First-principles data

derived from HSE06, and from the study of self-trapping (r2SCAN, with the carrier's self-interaction removed), with any spin-orbit correction run on monoclinic Ga2S3 in Cc finished: calculated Eg (incl. any SOC shift) − STH level depth = 2.33 eV
DFT-r2SCAN run on LaMg6Sn2 in P4/mmm, (112) surface finished: adsorption energy of intact H2 (r²SCAN) = -0.17 eV
DFT-HSE06 run on Pr2Zr2O7 in Fd-3m (remark: 4f levels left out) finished: calculated minimum direct energy gap = 5.32 eV, calculated band gap with SOC = 5.26 eV
DFT-r2SCAN run on Sr8PbY3Cu8Nb4O32 in Immm finished: mean atomic volume = 12 Å3/atom
RPBE run on KPd6Se2 in P4/mmm, (001) slab finished: ΔE_ads(OH) at the RPBE level = 0.06 eV, ΔE_ads(OOH) at the RPBE level = 3.16 eV, OH adsorption energy minus OOH adsorption energy using the RPBE functional = -3.095 eV
r2SCAN+rVV10 run on Ag2BeSiTe4 in I-4 finished: hydrogenic donor binding energy = 41.2 meV, effective Bohr radius of a hydrogenic donor = 16.3 angstrom, static dielectric constant for point-charge screening = 10.6
r2SCAN+rVV10 run on AgCdInSe3 in I-42d finished: shear modulus μ = 13 GPa, E = 36 GPa
DFT (LDA) run on antiperovskite Ni3CdN, (100) slab, NSP calculation finished: specific surface energy = 1.7 J/m2
DFT-HSE06 run on RuMo2Se4 in P-1 finished: calculated minimum direct energy gap = 0.86 eV, calculated band gap with SOC = 0.80 eV [measured: RuMo2Se4 (Chevrel phase, R-3): band gap 1.3 eV]
r2SCAN+rVV10 run on Zr2RuGa3 in P63/mmc finished: shear modulus μ = 91 GPa, E = 229 GPa
DFT-r2SCAN run on Sr2Bi2S5 in P-3m1 finished: density ρ = 5.07 g/cm^3, energy above the convex hull of competing phases = 53 meV per atom, E_coh = 3.84 eV per atom
the study of a defect (r2SCAN, against HSE06's band edges) run on HfZrO4 in P-4m2, interstitial Co (Co_i) finished: formation energy of the defect with the Fermi level at mid-gap, under growth conditions that favour it = 2.37 eV, energy to form the interstitial from its elemental reservoir at a mid-gap Fermi level = 2.37 eV
DFT-r2SCAN run on FeCo6Ga5 in Cmmm finished: r.m.s. velocity on the Fermi surface = 4.45 10⁵ m/s, plasma energy along the a direction = 4.76 eV, plasma frequency along the b axis = 4.24 eV, c-axis plasma energy ħω_p = 1.27 eV
r2SCAN+rVV10 run on InSbTe3 in R3m finished: magnetization M = 0.0 μB per atom
r2SCAN+U run on LaBi3Ni4O12 in P1 finished: density ρ = 8.38 g/cm^3, energy above the convex hull of competing phases = 36 meV per atom
DFT-r2SCAN run on Ca3Co4Ga4 in I-43m finished: elongation of the Wulff shape = 1, flatness of the equilibrium crystal shape = 1, average surface energy of the equilibrium crystal shape = 1.30 J/m2, 5 nm particle formation energy = -0.107 eV per atom, particle sphericity from the Wulff construction = 0.99, {100} Wulff area fraction = 0.0 %
DFT-HSE06 run on CdZn4Se5 in I-4m2 finished: calculated minimum direct energy gap = 2.16 eV [measured: Cd0.2Zn0.8Se (alloy, zincblende, F-43m): band gap 2.37 eV (film, 300 K, spectroscopic ellipsometry)]
DFT-r2SCAN run on Ti3CSb in Cmcm finished: shear modulus μ = 74 GPa, E = 190 GPa
DFT-r2SCAN run on ThIrSi3 in I4mm, (101) slab finished: specific surface energy = 1.6 J/m2
RPBE run on CuIn in Pnma, (210) surface finished: WF = 3.9 eV
G₀W₀@r2SCAN (with r2SCAN's spin-orbit coupling added) run on bixbyite In2O3 in Ia-3 finished: calculated minimum direct band gap (G0W0+SOC) = 2.90 eV, calculated G₀W₀+SOC gap difference Eg(direct) − Eg(fundamental) = 0.00 eV
DFT-r2SCAN run on Zn2SnO4 in R-3, (10-10) slab finished: ionisation energy = 6.3 eV [measured: Zn2SnO4 (Fd-3m): ionisation energy 7.94 eV]
r2SCAN+rVV10 run on ErMn2Ge2 in I4/mmm, (102) surface finished: specific surface energy = 1.5 J/m2
DFT-r2SCAN run on cupromolybdite (Cu3Mo2O9) finished: bulk modulus B0 = 56 GPa
G₀W₀@r2SCAN run on Bi4Se3S3 in Pmc2_1 finished: bandgap calculated with G0W0 = 1.74 eV
r2SCAN+U run on Ni7MnTa16O48 in C2/m, (11-1) slab finished: specific surface energy = 1.5 J/m2
r2SCAN+DMFT at 600 K with J = 1.25 eV and a fixed double counting run on Co24Pt5 in I-43m, j: 1.25, double counting: fixed, kelvin: 600 finished: magnetic-ion character at the poorer band edge in DMFT, set to 0 if gapless or if a wide band determines the gap = 0.00 %
DFT-r2SCAN run on TlAg7Cr8Zr8S32 in Fmm2 finished: site magnetic moment (max.) = 2.79 μB, magnetization = 0.00 T, energy change from FM to the most stable non-FM ordering = -5 meV per magnetic atom
a Pourbaix diagram (r2SCAN, with tabulated energies of ions and oxides) run on Sc6FeSb2 in P-62m, pH: 7 finished: aqueous decomposition free energy ΔG_pbx at 1.23 V and pH 7 = 7.25 eV per atom, proportion of atoms other than O and H forming aqueous or gaseous species at 1.23 V and pH 7 = 0.00 %, PBR based on oxygen-containing solid products (pH 7, 1.23 V) = 1.4
DFT-r2SCAN run on full-Heusler Co2TiGe finished: formation energy per atom = -0.5 eV per atom [measured: formation enthalpy -237.2 kJ/mol (powder, 298 K, high-temperature direct synthesis calorimetry)]
DFT-r2SCAN run on TaPt2Be in P4/mmm finished: formation energy per atom = -0.8 eV per atom
r2SCANh run on Zn16Al15SbO16N16 in Cm finished: mean atomic volume = 11 Å3/atom